We ran r²SCAN+rVV10 on Ta2TiO7 [P21/c] and found that its cell volume per atom is 11 Å³/atom. We ran DFT-r2SCAN on SbO2F [C2/c] and found that its ρ is 5.70 g cm⁻³, its decomposition energy ΔE_d (compound minus competing phases) is 40 meV per atom and its cohesion energy is 3.96 eV/atom. When the (311) facet of CdCs2Ge4 [F-43m] is calculated with DFT-r2SCAN (remark: perhaps lowered by a distortion), the surface energy per unit area is 0.4 J/m^2. We ran DFT-r2SCAN on the (111) facet of GaIrMn6 [Fm-3m] and found that its surface energy per unit area is 1.5 J/m^2. We ran DFT-r2SCAN on RuAgLaO4 [Pmc21] and found that its cell volume per atom is 14 Å³/atom. When GaCoBiO6 [P42nm] is calculated with r²SCAN+U+rVV10, the highest magnetic moment on any atom is 0.93 μ_B, the saturation magnetisation μ_0M_s is 0.00 T and the magnetic energy difference ΔE = E_other − E_FM (lowest-energy other order) is -5 meV per magnetic atom. When Sc2CuTe2F4 [Pmm2] is calculated with r²SCAN+rVV10, the magnetization M is 0.0 Bohr magnetons per atom. When rutile PdF2 [P42/mnm] is calculated with DFT-HSE06, the magnetization M is 0.0 Bohr magnetons per atom. When MoIn2O6 [P321] is calculated with DFT-r2SCAN, the heat of formation is -1.9 eV/atom. We ran DFT-r2SCAN on GaNb3C [Cmcm] and found that its heat of formation is -0.6 eV/atom. When ZrInMgN3 [P63mc] is calculated with DFT-r2SCAN, the ρ is 5.92 g cm⁻³, the decomposition energy ΔE_d (compound minus competing phases) is 104 meV per atom and the cohesion energy is 5.03 eV/atom. We ran DFT-r2SCAN on Ni4Mn3Mg [P4/mmm] and found that its calculated bandgap is 0.0 eV. When Ba4Hf3Ta8O23 [P-3m1] is calculated with DFT-HSE06, the calculated smallest valence-to-conduction band separation at the same k-point is 0.71 eV. When Co16VLa2 [R3m] is calculated with DFT-r2SCAN, the heat of formation is 0.0 eV/atom. When alpha-SnS [Pnma] is calculated with DFT-HSE06, the calculated smallest valence-to-conduction band separation at the same k-point is 1.48 eV. Measurements on SnS (Pnma) find a smallest direct gap of 1.23 eV (20 K, photoreflectance). We ran DFT-r2SCAN on Ga5Cu3Ba [P21/c] and found that its ρ is 6.82 g cm⁻³, its decomposition energy ΔE_d (compound minus competing phases) is 40 meV per atom, its cohesion energy is 3.39 eV/atom and its density of states at the Fermi energy is 0.25 per eV per atom. When GaCuBaP2 [P21/c] is calculated with DFT-r2SCAN, the ρ is 5.40 g cm⁻³, the decomposition energy ΔE_d (compound minus competing phases) is 2 meV per atom and the cohesion energy is 3.86 eV/atom. When VCa4O5 [C2/m] is calculated with DFT-r2SCAN, the ρ is 3.77 g cm⁻³, the decomposition energy ΔE_d (compound minus competing phases) is 36 meV per atom and the cohesion energy is 5.72 eV/atom. We ran DFT-r2SCAN on AlMn3YB [Amm2] and found that its heat of formation is -0.3 eV/atom. When Zn3HfS5 [P3m1] is calculated with r²SCAN+rVV10, the ρ is 4.82 g cm⁻³, the decomposition energy ΔE_d (compound minus competing phases) is 89 meV per atom and the cohesion energy is 4.18 eV/atom. When Ga3Y2 [Immm] is calculated with DFT-r2SCAN, the highest magnetic moment on any atom is 0.11 μ_B, the saturation magnetisation μ_0M_s is 0.06 T, the magnitude of the spin polarisation of the Fermi-level density of states is 3 % and the magnetic energy difference ΔE = E_other − E_FM (lowest-energy other order) is 8 meV per magnetic atom. When InAu2YSe5 [P-1] is calculated with r²SCAN+rVV10, the heat of formation is -0.8 eV/atom. We ran HSE06 fit to orders, Monte Carlo on Re8Ca4SrBa3O24 [Pmm2] (transition: Néel) and found that its antiferromagnetic ordering temperature T_N by HSE06 total-energy mapping is 1090 K. We ran DFT-r2SCAN on PtAuO4 [P21/c] and found that its cell volume per atom is 11 Å³/atom.